First-principles data

Sb2RuFeO6 (space group R3) by LDA+U => electronic density of states near the Fermi level (within about 0.2 eV) 0.490 states/eV per atom, spin polarisation of the electronic states near the Fermi level 90.52 %, largest atomic spin magnetic moment 4.003 μB
Ga5Al3Se8 (space group P3m1), -1% biaxial strain in the (0001) plane by r²SCAN+D3(BJ) => theoretical band gap 1.46 eV
naumannite (Ag2Se), +0.75% biaxial strain in the (001) plane by r2SCAN meta-GGA => volume 20.1 Å³/atom [lab value: unstrained Ag2Se (P212121): volume 19.80 Å³/atom (diffraction)]
InS (space group Pnnm) by DFT (PBEsol) (remark: doubtful: it relaxed to a cell whose proportions differ from the given one's by over 8%) => volume 23.1 Å³/atom [lab value: volume 23.29 Å³/atom (diffraction)]
hexagonal Hf1 Mo1 S4 (space group P-6m2, no. 187) by PBE+D3(BJ) (remark: doubtful) => electronic density of states near the Fermi level (within about 0.2 eV) 0.139 states/eV per atom
face-centered cubic Hf by LDA+SOC (remark: doubtful: it includes the strain energy of another functional's geometry) => E − E_hcp 66.93 meV atom⁻¹
γ-Li3AsO4 (space group Pnma, no. 62), -0.75% biaxial strain in the (001) plane by DFT (PBE) (remark: doubtful) => direction-averaged hole mass mh (harmonic mean) 3.572 m₀
GeSb2Te4, sheet by r2SCAN meta-GGA (remark: doubtful) => electron band mass 0.11 m₀
MgZn3O4 (space group P3m1), -2.4% biaxial strain in the (11-20) plane by PET-OMat-S (machine-learned potential) => lowest q = 0 optical phonon frequency ν_opt (minus sign if imaginary) 71.37 1/cm
hexagonal Se1 Te1 W1 (space group P6_3mc, no. 186), +0.75% biaxial strain in the (0001) plane by PET-OMat-S+D3(BJ) (machine-learned potential) => volume 22.3 Å³/atom
hexagonal Se4 V1 W1 (space group P-6m2, no. 187) by vdW-DF-cx (remark: doubtful: it includes the strain energy of another functional's geometry) => E_f -0.62 eV/atom
wurtzite MgTe (space group P6_3mc, no. 186), +2.4% biaxial strain in the (11-20) plane by DFT (PBE) => static εr 8.2 [lab value: unstrained MgTe (β, wurtzite, P63mc): static permittivity 6.1]